Formula & Space group & Functional & Result & experiment \\
\hline
boric oxide & Cmcm, No. 63 & HSE06 & calculated minimum vertical gap between the valence and conduction bands 7.64 eV & - \\
GaN$_{3}$Ra$_{3}$ & Cmcm, No. 63 & HSE06 & calculated minimum vertical gap between the valence and conduction bands 1.00 eV; calculated band gap including spin-orbit coupling 0.91 eV & - \\
CuInSSe & Pmm2, No. 25 & HSE06 & calculated minimum vertical gap between the valence and conduction bands 0.89 eV & CuInSSe (I-42d): band gap 1.25 eV (powder, diffuse reflectance) \\
CrO$_{6}$Rh$_{3}$ & Pc, No. 7 & HSE06 & calculated minimum vertical gap between the valence and conduction bands 2.73 eV & - \\
Sn3S5 & R3m & HSE06+D3 & calculated minimum vertical gap between the valence and conduction bands 1.95 eV; ρ$_{calc}$ 4.69 g/cm3; signed distance to the hull of all other phases (positive above) 47 meV/atom & - \\
O$_{6}$PbPt$_{3}$ & Cmmm, No. 65 & HSE06 & calculated minimum vertical gap between the valence and conduction bands 0.35 eV & - \\
BeIn$_{2}$S$_{4}$ & Pnma, No. 62 & HSE06 & calculated minimum vertical gap between the valence and conduction bands 2.09 eV & - \\
FeSSe & Pmn2$_{1}$, No. 31 & HSE06 & calculated minimum vertical gap between the valence and conduction bands 2.47 eV & - \\
Al$_{2}$Hg$_{2}$Sb$_{2}$SeTe & Cmm2, No. 35 & HSE06 & calculated minimum vertical gap between the valence and conduction bands 0.37 eV & - \\
AsCa$_{2}$I & R$\bar{3}$m, No. 166 & HSE06 & calculated minimum vertical gap between the valence and conduction bands 2.56 eV & - \\
Y3AlTe4Se2 & Cmc21 & HSE06 & calculated minimum vertical gap between the valence and conduction bands 1.60 eV & - \\
HfSnS3 & Pnma & HSE06+D3 & calculated minimum vertical gap between the valence and conduction bands 1.42 eV; calculated band gap including spin-orbit coupling 1.41 eV; ρ$_{calc}$ 5.82 g/cm3; signed distance to the hull of all other phases (positive above) -6 meV/atom & density 5.578 g/cm³ (orthorhombic, calculated from X-ray cell) \\
LiFe2Rh3O8 & P4332 & r2SCAN+U & calculated minimum vertical gap between the valence and conduction bands 1.12 eV; calculated band gap including spin-orbit coupling 1.10 eV & - \\
Cu$_{7}$Li$_{2}$NbTe$_{12}$V$_{2}$ & Cmm2, No. 35 & HSE06 & calculated minimum vertical gap between the valence and conduction bands 1.01 eV & - \\
Ag$_{2}$GaInTe$_{4}$ & I$\bar{4}$2m, No. 121 & HSE06+D3 & calculated minimum vertical gap between the valence and conduction bands 0.76 eV; calculated band gap including spin-orbit coupling 0.51 eV; ρ$_{calc}$ 6.16 g/cm3; signed distance to the hull of all other phases (positive above) 18 meV/atom & AgGa0.5In0.5Te2 (alloy, I-42d): band gap 1.16 eV (film, 295 K, optical absorption edge), band gap 1.12 eV (film, 295 K, optical absorption edge) \\
O$_{44}$Sn$_{23}$ & C2/m, No. 12 & HSE06 & calculated minimum vertical gap between the valence and conduction bands 2.30 eV & - \\
LaGeAsO6 & P312 & HSE06 & calculated minimum vertical gap between the valence and conduction bands 6.07 eV & - \\
IrS$_{2}$ScSe & Pnma, No. 62 & HSE06+D3 & calculated minimum vertical gap between the valence and conduction bands 1.81 eV; ρ$_{calc}$ 7.26 g/cm3 & - \\
BeTe$_{2}$Zn & P$\bar{4}$m2, No. 115 & HSE06 & calculated minimum vertical gap between the valence and conduction bands 2.53 eV & - \\
Ga$_{5}$Se$_{6}$ & P$\bar{3}$, No. 147 & HSE06 & calculated minimum vertical gap between the valence and conduction bands 1.27 eV; ρ$_{calc}$ 4.65 g/cm3; signed distance to the hull of all other phases (positive above) 87 meV/atom & - \\
MgBe3Te4 & Pmc21 & r2SCAN+rVV10 & calculated minimum vertical gap between the valence and conduction bands 2.54 eV & - \\
KMg2BiSe & P21/c & HSE06 & calculated minimum vertical gap between the valence and conduction bands 1.76 eV & - \\
gallium(II) oxide & Pnnm, No. 58 & r2SCAN & calculated minimum vertical gap between the valence and conduction bands 2.28 eV & - \\
As$_{2}$MoTe$_{2}$ & P3m1, No. 156 & r2SCAN+rVV10 & calculated minimum vertical gap between the valence and conduction bands 1.09 eV & - \\